First-principles data

## BaInGeF (P4/nmm)
r²SCAN+rVV10 results
N(EF): 0.12 per eV per atom

## Cs₂U(PO₄)₂ (P3̄m1)
r²SCAN+U results
density: 4.33 g cm⁻³

## BaPt₂Sb₂ (C2/m)
r²SCAN+rVV10 results
DOS at EF with SOC: 0.49 per eV per atom

## Y2IrPdSi4 (Amm2)
r²SCAN results
CIELAB lightness: 76
CIELAB a*: -4
b*: 6
chroma (C*ab): 7

## Sc2S3-type Lu₂Se₃
r²SCAN+rVV10 results
minimum Lu–Se interatomic distance: 2.78 Å

## Cs3Pu2Cl9 (R-3c)
r²SCAN+U results
minimum Pu–Cl interatomic distance: 2.65 Å
minimum Cs–Cl interatomic distance: 3.70 Å

## PtSe₂F (P1̄)
r²SCAN+rVV10 results
mh* at 17° from [111]: 0.23 mₑ
mh* at 19° from [101̄]: 2.1 mₑ
mh* at 6° from [11̄1]: 2.2 mₑ

## Ni₅Ga (C2/m)
r²SCAN results
spontaneous magnetization: 0.41 T
spin polarization at EF: -59 %

## ZrCuSn (Pnma)
r²SCAN results
heat of formation: -0.43 eV atom⁻¹

## Ba2MgB6O12 (R-3)
GW (G₀W₀@r²SCAN) results
calculated bandgap energy: 8.55 eV
measured: optical gap = 6.97 eV (single crystal, UV transmission cut-off)

## Cs₂LiAuCl₆ (I4/mmm)
r²SCAN+rVV10 results
mean Bader basin volume V_Bader of Cs: 36.7 Å^3
mean Bader basin volume V_Bader of Li: 3.7 Å^3
mean Bader basin volume V_Bader of Au: 18.3 Å^3
mean Bader basin volume V_Bader of Cl: 30.5 Å^3

## La₃Ni₃Ge (C2/m)
r²SCAN results
Drude plasma frequency: 2.32 eV
root-mean-square Fermi velocity: 2.21 ×10⁵ m/s
ρ0 × λ: 22.2 ×10⁻¹⁶ Ω m²
min. plasma freq.: 1.72 eV
maximum Drude plasma frequency: 2.93 eV
best-axis ρλ: 14.7 ×10⁻¹⁶ Ω m²